DFT results

ordered Zn0.5Cd0.5Ga2O4 (F-43m) was studied in HSE06@PBE, where its theoretical energy gap equals 3.60 eV.
Within DFT-PBEsol, PdCoRuSi6 (Imm2) is found to have an electronic DOS in a window of about ±0.2 eV centered on the Fermi energy of 0.206 states/eV per atom.
B1 YN was studied in DFT-PBEsol, where its bulk modulus K equals 171 GPa.
Within DFT (LDA), Ni2MnGe (Fm-3m) (fixed MnNi2Sb cell) is found to have an electronic DOS in a window of about ±0.2 eV centered on the Fermi energy of 0.660 states/eV per atom, a mean Fermi speed of 4.220 10⁵ m/s, a degree of spin polarisation around EF of -20.71 % and a maximum site-projected spin moment of 3.813 μB.
Al8NiCo2Fe (P4/mmm) (under 4 GPa pressure) was studied in DFT-PBE, where its atomic volume equals 14.9 Å3/atom.
Within MS2, CuCo8NbTi2 (Pmm2) (-2% (001) biaxial strain) is found to have an electronic DOS in a window of about ±0.4 eV centered on the Fermi energy of 1.223 states/eV per atom.
cubic Mn3Ga (Fm-3m) was studied in DFT-PBE (remark: not the ground state), where its net magnetization equals 0.97 Bohr magnetons per atom. Measurements on Mn3Ga (cubic D0_3, Fm-3m) find a saturation moment per atom of 0.133 μB (film, 300 K, on V-buffered MgO, possible atomic disorder).
B2 RuAl (Pm-3m) was studied in DFT-r2SCAN, where its c44 equals 136.7 GPa, its melting temperature Tm equals 2623 K, its Poisson's ratio (Hill) equals 0.275, its isotropic aggregate VP equals 6.903 km/s, its polycrystalline shear wave velocity equals 3.845 km/s and its ΘD (elastic) equals 538.6 K. In experiments on RuAl (Pm-3m), the melting point is 2050 °C and the Poisson's ratio is 0.28 (polycrystal, experimental column of Table 8).
CoNiAl2 (Fm-3m) was studied in DFT-PBE, where its bulk modulus K equals 162 GPa.
Within revPBE+D3(BJ), MgZn5O6 (P3m1) is found to have an atomic volume of 12.1 Å3/atom.
cubic Laves phase Fe2Y (-4.5% (111) biaxial strain, out-of-plane dimension fixed) was studied in CHGNet 0.3.0 (machine-learned potential), where its strain energy per atom equals 53.60 meV/atom and its mean biaxial stress (tension positive) equals -13.48 GPa.
Within DFT-PBE, Ni6BGa2 (P-62m) is found to have a density of 8.438 g/cm3, an avg. NN distance rNN of 2.263 Å, an a-axis lattice constant of 6.421 Å, a lattice constant c of 2.769 Å and a Ga-site bond length averaged over the 9 nearest neighbours of 2.467 Å.
ScInN2 (P3m1) was studied in DFT-r2SCAN, where its atomic volume equals 15.0 Å3/atom.
Within PET-OMAD-S (machine-learned potential), HfSrB4C4 (P4/m) (remark: without LO-TO splitting) is found to have an ω_max(Γ) of 1354 cm⁻¹.
Within DFT-PBEsol, PbK4I6 (Pbam) (uniaxially strained by +2% along [001]) is found to have a maximum distance from Pb to its first-shell neighbors of 3.220 Å and a strain averaged over the two transverse directions of -0.489 %.
Within MACE-MPA-0 (machine-learned potential), PtCu3 (Pm-3m) is found to have an isotropic shear modulus μ (Hill approximation) of 57.35 GPa, a polycrystalline Young's modulus (Hill) of 153.0 GPa, a c11 of 192.7 GPa, a c12 of 134.2 GPa, a c44 of 89.79 GPa and a Poisson's ratio (Hill) of 0.334.
Bi2Ag (I4/mmm) was studied in WC (remark: doubtful: it includes the strain energy of another functional's geometry), where its formation enthalpy equals 0.11 eV atom⁻¹.
Within r2SCAN+rVV10, rock-salt SnAs (Fm-3m) is found to have a mean Fermi speed of 14.85 10⁵ m/s.
hcp Sn (P63/mmc) (at 3 GPa) was studied in DFT-PBE, where its electronic DOS in a window of about ±0.2 eV centered on the Fermi energy equals 0.501 states/eV per atom.
Cd6Mo (Fm-3m) was studied in DFT-PBEsol, where its formation enthalpy equals 0.15 eV atom⁻¹.
Within DFT-r2SCAN, NbTaAgLiO6 (R3) (uniaxially strained by +2% along [1-100]) is found to have a theoretical energy gap of 2.31 eV.
Sb2CoFeO6 (R3) was studied in PET-OMat-S (machine-learned potential) (remark: without LO-TO splitting), where its ω_max(Γ) equals 638 cm⁻¹.
Within MACE-MPA-0 (machine-learned potential), ordered Ge0.5Si0.5O2 (P6_3) is found to have an atomic volume of 17.2 Å3/atom.
Within DFT-r2SCAN, In2Ru (Fddd) is found to have an electronic DOS in a window of about ±0.2 eV centered on the Fermi energy of 0.115 states/eV per atom, an isotropic shear modulus μ (Hill approximation) of 54.10 GPa, a polycrystalline Young's modulus (Hill) of 142.5 GPa, a Poisson's ratio (Hill) of 0.317, an isotropic aggregate VP of 4.491 km/s and a polycrystalline shear wave velocity of 2.325 km/s.